DFT results

Ti2Ir9Ni in #123, neutral iridium-on-titanium antisite (IrTi), supercell of 48 atoms by PBEsol → density of states N(E) averaged over approximately EF ± 0.4 eV 0.939 states/eV per atom
MoReS3Te in #6, 2D slab, 5L by HISS → computed band gap 0.00 eV
Ga6PAs3Sb2 in #5, indium dopant on a gallium site (InGa) (next to 2 As, 1 P and 1 Sb), substitution level 1/24 by SevenNet-l3i5 (machine-learned potential) → substitution energy E_sub 0.17 eV
PNF2 in Cmc21 by CAM-B3LYP → computed widest gap in the density of states around EF 10.45 eV, computed occupied-unoccupied gap 10.45 eV
FeNi4 in #166, copper dopant on a nickel site (CuNi) (next to 3 Fe and 9 Ni), substitution level 1/28 by r2SCAN → substitution energy E_sub 0.31 eV
SrIr2Ge2 in #139 by r2SCAN → computed band gap 0.00 eV
Sr3Cu4Al2 in #12, potassium dopant on a strontium site (KSr) (15-fold site), substitution level 1/9 by r2SCAN → density of states N(E) averaged over approximately EF ± 0.4 eV 0.476 states/eV per atom
FeWO4Cl in #129, 2D slab, 2L by vdW-DF-cx (remark: not the ground state) → ionization potential (IP) 7.28 eV
Tl2TeCl4Br2 in #87 by HSE06 → computed band gap 3.13 eV
Ta4Au, slab model of the (001) surface, thickness ≈ 11 Å, indexed as {110} in the underlying cubic cell, Nb substituted for the outermost Ta by PBEsol → density of states N(E) averaged over approximately EF ± 0.2 eV 0.835 states/eV per atom
W2C in P-31m, Sb substituting for W, 1 in 18 by r2SCAN → lattice parameter along the a axis 5.254 Å, cell length c 4.791 Å, average nearest-neighbor distance at the 3-coordinate dopant site 2.371 Å, relative change in mean atomic volume 2.165 %
MgCd2STe2(010) slab in #8, 8.8 Å thick film by r2SCAN+D3(BJ)-ATM → computed band gap 2.40 eV
Ir4Rh6Ni3Pt in P1 by PBEsol → cell volume per atom 13.2 Å³ per atom
ordered Cs0.5Rb0.5InBr2 in #5 by HSE06 (remark: doubtful: it relaxed to a cell whose proportions differ from the given one's by over 8%) → formation enthalpy -1.34 eV per atom
Sr2Cu in #140, manganese dopant on a copper site (MnCu), substitution level 1/8 by r2SCAN → density of states N(E) averaged over approximately EF ± 0.4 eV 0.802 states/eV per atom, spin polarisation in the vicinity of the Fermi level -4.26 %, total spin moment per cell 4.86 μ_B, highest spin moment of any atom 4.383 μ_B
Re4Al11 in #2, neutral rhenium-on-aluminum antisite (ReAl) (site 5 of 6), supercell size: 30 atoms, chemical potential limit: Re-rich by PBEsol → defect formation energy 1.41 eV
Mg2PdBi(110) slab in #123, 9.3 Å thick film by r2SCAN+SOC → E_vac − EF 3.96 eV
Si15Cl in Cm, far pair by LDA (remark: doubtful: it includes the strain energy of another functional's geometry) → pair binding energy (negative = bound) -1.758 eV
BaCu2Si(100) slab in #59, 12.5 Å thick film by HSEsol+SOC (remark: doubtful) → density of states N(E) averaged over approximately EF ± 0.2 eV 0.199 states/eV per atom
ordered HfS1.5Se0.5 in #156, neutral hydrogen interstitial (H_i), supercell of 24 atoms by rev-vdW-DF2 → computed occupied-unoccupied gap 0.000 eV
InAu in #221 by GW (G0W0 from PBEsol) → density of states N(E) averaged over approximately EF ± 0.4 eV 0.394 states/eV per atom
KOsF6(11-20) slab in #148, 7.5 Å thick film by HSE06 → ionization potential (IP) 9.21 eV
BaMn2Ge2 in #139 by HSE06 → density of states N(E) averaged over approximately EF ± 0.2 eV 0.315 states/eV per atom, spin polarisation in the vicinity of the Fermi level 42.83 %, highest spin moment of any atom 3.946 μ_B [experimental value: ordered moment 3.66 μB (for Mn, 2 K, neutron powder diffraction)]
Au6Zn8Sn in #148, nickel dopant on a zinc site (NiZn) (6-fold site), substitution level 1/16 by PBEsol → lattice parameter along the a axis 7.524 Å, cell length c 15.97 Å, average nearest-neighbor distance at the 6-coordinate dopant site 2.645 Å, relative change in mean atomic volume -1.047 %
V5Si(010) slab in #65, 6.1 Å thick film by MACE-MPA-0 (machine-learned potential) → surface energy σ 3.00 J m⁻²
MgPbBr4 in #10, 2D slab, 1 monolayer by HSE06+D3 → cleavage energy 0.13 J m⁻²
Sr2Au2PAs in P-6m2, (11-20) surface, 6.6 Å film by TASK → EA 3.10 eV
CdPbAs2 in #122, neutral vacancy on the cadmium sublattice (VCd), pure-element reservoirs, 32-atom supercell by MACE-MPA-0 (machine-learned potential) → defect formation energy 1.68 eV
Eu3Bi2S4F4 in #139 by r2SCAN+D3(BJ) → density of states N(E) averaged over approximately EF ± 0.4 eV 1.226 states/eV per atom, spin polarisation in the vicinity of the Fermi level 89.95 %, highest spin moment of any atom 6.705 μ_B
Pd2Al, slab model of the (001) surface, thickness ≈ 15 Å, Ag substituted for the outermost Pd by PBEsol (remark: doubtful) → density of states N(E) averaged over approximately EF ± 0.2 eV 0.367 states/eV per atom
ordered CdS0.5Te0.5 in #160, neutral vacancy on the sulfur sublattice (VS) (site 3 of 4), supercell of 48 atoms by r2SCAN → average nearest-neighbor outward relaxation at the defect site -0.189 Å, maximum atomic displacement in the host lattice 0.888 Å
RhCu2Al4 in #65, iron dopant on a copper site (FeCu), substitution level 1/8 by PBEsol (remark: doubtful) → total spin moment per cell 0.281 μ_B, highest spin moment of any atom 0.264 μ_B